Simulation summary

formula, symmetry, theory, atomic volume [A^3/atom], expt.
ScFe8Al3, "P3m1, no. 156", r2SCAN meta-GGA, 13, -
CrSBr, Pmmn, r2SCAN+rVV10, 22, -
Ba2AgAu6Ga, "R-3m, no. 166", r2SCAN meta-GGA, 25, -
PuCCl, C2/m, r2SCAN+rVV10, 20, -
Rb2YbMgAs2, "P-4m2, no. 115", r2SCAN+rVV10, 31, -
Ba2ScGaTe5, "Cmc2_1, no. 36", r2SCAN+rVV10, 34, -
C13H10BrNO, "P-1, no. 2", r2SCAN+rVV10, 10, -
Ta4Nb5V, P4/mmm, r2SCAN meta-GGA, 18, -
Sc4HfAu5, P4/mmm, r2SCAN meta-GGA, 19, -
TiAu8Zn2, "C2/m, no. 12", r2SCAN meta-GGA, 17, -
Bi2CuMnO6, "C2/m, no. 12", r2SCAN+U, 12, -
KCu2InCl6, R-3, r2SCAN+rVV10, 26, -
tetragonal Na3SbS4, -, r2SCAN meta-GGA, 23, volume 23.39 Å³/atom (diffraction)
GaGeI3, "Cmcm, no. 63", r2SCAN+rVV10, 34, -
Mn5Ir, "Amm2, no. 38", r2SCAN meta-GGA, 14, -
C20H8CoN6S8, "P-1, no. 2", r2SCAN+rVV10, 13, "volume 14.08 Å³/atom (253 K, diffraction)"
C17H12Mn2O5, "Pmn2_1, no. 31", r2SCAN+rVV10, 10, -
CsCaTiCl6, "C2, no. 5", r2SCAN+U+rVV10, 33, -
Ca2NiCu3Sb4, "P-4m2, no. 115", r2SCAN meta-GGA, 21, -
Cs2Rb3KBr6, "C2/m, no. 12", r2SCAN+rVV10, 42, -
CaNb2Ga4, I4/mmm, r2SCAN meta-GGA, 18, -
Y2Ir3Ge, R-3m, r2SCAN meta-GGA, 18, -
K3Y3NpS8, "R-3m, no. 166", r2SCAN+rVV10, 27, -
AgBiVO5, "P-1, no. 2", r2SCAN meta-GGA, 15, -